Computed values

CuIr (R-3m) by r²SCAN -> volume 13.2 Å³ per atom
BaO2 (I41/amd) by GGA-PBEsol -> volume 23.8 Å³ per atom [experimental value: BaO2 (I4/mmm): volume = 16.52 Å³/atom (diffraction)]
B4N2PAs (R3m), +2.4% uniaxial strain along [11-20] by GFN1-xTB (tight binding) -> volume 9.4 Å³ per atom
Al6N2P3As (P3m1) by revPBE0 -> volume 17.3 Å³ per atom